When trigonal Al3NPAs (P3m1) is calculated with PET-OMAD-S (machine-learned potential), the volume is 18 Å³ per atom.

We ran DFT (PBE) on rhombohedral Ni2Ti2As3F3 (R3) and found that its density of states within about 0.2 eV of the Fermi level is 0.699 states/eV per atom.

We ran PET-OMat-S (machine-learned potential) on tetragonal Ti2Ru4AgAl3 (P4mm) and found that its lowest optical phonon at the zone centre (negative if imaginary) is 64.09 cm⁻¹.

We ran GW (G₀W₀@PBEsol) on SnPbSSe (Pm) (-0.75% uniaxial strain along [010]) and found that its calculated band gap is 0.8 eV.

We ran DFT (PBEsol) on cubic Si5C3 (P-43m) and found that its shear modulus (Hill average) is 111.9 GPa, its Young's modulus (Hill average) is 273.9 GPa, its elastic constant C11 is 277.6 GPa, its elastic constant C12 is 109.3 GPa and its elastic constant C44 is 135.4 GPa.

When orthorhombic Hf2SnSiO8 (Cmm2) (under biaxial strain of -1.5% in the (010) plane) is calculated with DFT (PBE), the lattice constant a is 6.516 Å, the lattice constant b is 6.706 Å, the lattice constant c is 6.126 Å, the density is 7.838 g/cm³, the mean distance to the nearest neighbour is 1.920 Å and the shortest distance from O to its first shell of neighbours is 1.800 Å.

When CrNi4 (I4/m) is calculated with DFT-LDA, the calculated band gap is 0.0 eV.

We ran DFT (PBEsol) on monoclinic Cs2HgBr4 (dicesium mercury tetrabromide) (P21) and found that its formation energy is -1.4 eV per atom.

We ran DFT-LDA on tetragonal BaSrTi2O6 (BST 50/50) (P4/mmm) and found that its volume is 12 Å³ per atom.

We ran DFT (PBEsol) on trigonal ordered Na0.5Li0.5S (P3m1) and found that its density is 2.045 g/cm³, its mean distance to the nearest neighbour is 2.436 Å, its lattice constant a is 4.182 Å and its lattice constant c is 20.16 Å.

We ran DFT (PBE) on a two-dimensional structure of ordered SnS0.5Se0.5 (with the lattice vectors of Ge2SSe) and found that its ionization potential is 4.1 eV.

When orthorhombic BaCaTi2O6 (Amm2) (under biaxial strain of +1% in the (001) plane) is calculated with rigid-ion Morse (force field) (remark: doubtful), the volume is 12 Å³ per atom.

We ran DFT (PBE) on w-boron nitride (P63mc) (+1.2% strain applied along the [1-100] axis) and found that its hole mass (harmonic mean over directions) is 0.693 m_e, its energy relative to the unstrained cell is 2.273 meV/atom and its uniaxial stress, positive in tension is 10.52 GPa.

When orthorhombic SrY2CoO5 (Immm) is calculated with DFT (PBEsol), the longest distance from O to its first shell of neighbours is 2.371 Å.

When titanium(IV) oxide-II (-0.5% strain applied along the [001] axis) is calculated with DFT-LDA, the calculated band gap is 2.6 eV. Experiment gives TiO2 (Pbcn) a band gap of 3.18 eV (powder, nanostructure, valence-loss EELS and UV-VIS diffuse reflectance).

We ran r2SCAN+rVV10 on trigonal MoTaS3Se (P3m1) (remark: doubtful: it includes the strain energy of another functional's geometry) and found that its formation energy is -1.1 eV per atom.

When trigonal ordered WS1.5Se0.5 (P3m1) is calculated with PBE+D3(BJ), the volume is 18 Å³ per atom.

When a two-dimensional structure of C (carbon) is calculated with DFT (PBEsol), the work function is 4.3 eV.

When monoclinic K4AgAlSn2 (C2/m) is calculated with PET-OMAD-S (machine-learned potential), the shear modulus (Hill average) is 8.33 GPa, the Young's modulus (Hill average) is 21.06 GPa, the Poisson's ratio (Hill average) is 0.265, the longitudinal speed of sound in a polycrystal is 2.850 km/s, the transverse speed of sound in a polycrystal is 1.613 km/s and the elastic Debye temperature is 164.4 K.

When L11 NiCu is calculated with DFT (PBEsol), the mean Fermi velocity is 3.330 10⁵ m/s and the largest spin moment on one atom is 0.000 μB.

We ran DFT (PBE) on rhombohedral Mg2TiGeO6 (R3) and found that its formation energy is -2.5 eV per atom.

We ran EAM (force field) on hexagonal CoAl (cobalt monoaluminide) (P-6m2) (remark: doubtful: it relaxed to a cell whose proportions differ from the given one's by over 8%) and found that its volume is 13 Å³ per atom.

When antifluorite Li2S (Fm-3m) is calculated with GW (G₀W₀@PBE), the calculated band gap is 5.1 eV.

We ran RPBE on TaCo2Ag (Fm-3m) and found that its formation energy is 0.1 eV per atom.